{"formula": "AgCuNiSn", "sg": "#6", "case": "(4,4) superlattice", "xc": "MACE-MPA-0 (machine-learned potential)", "atomic volume [Å³ per atom]": 15.6}
{"formula": "InGaSeTe", "case": "sheet, two layers, parallel, Se over Te", "xc": "PBE+D3(BJ)", "remark": "doubtful", "EA [eV]": 4.49}
{"formula": "SnBiSbS4", "case": "freestanding sheet, two monolayers stacked with a 180° twist, sulfur above sulfur", "xc": "rev-vdW-DF2", "remark": "doubtful", "E_vac − E_VBM [eV]": 5.97}
{"formula": "Li2AgAuPd2O4", "sg": "Pmm2", "case": "2 + 2 superlattice", "xc": "SevenNet-0 (machine-learned potential)", "atomic volume [Å³ per atom]": 12.6}
{"formula": "ordered AlSb0.5As0.5", "sg": "#29", "case": "(2,2) superlattice", "xc": "PET-OMat-S (machine-learned potential)", "atomic volume [Å³ per atom]": 26.6}
{"formula": "HfSTe", "case": "freestanding sheet, 180°-twisted bilayer, Te-on-S stacking", "xc": "PBE+D3(BJ)", "lattice constant a [Å]": 3.749, "mean distance to the closest neighbouring atom [Å]": 2.653, "thickness t measured between outermost atomic centres [Å]": 10.09, "vertical separation of the two layer centers [Å]": 6.860}
{"formula": "Be2IBr3", "sg": "Cm", "xc": "rev-vdW-DF2", "ΔEf [eV per atom]": -1.15}
{"formula": "cubic CsCdBr3", "xc": "PBEsol+D3(BJ)", "remark": "doubtful: it includes the strain energy of another functional's geometry", "ΔEf [eV per atom]": -1.49, "measured": "CsCdBr3 (P63/mmc): formation enthalpy = -743 kJ/mol (powder, 298.1 K, solution calorimetry)"}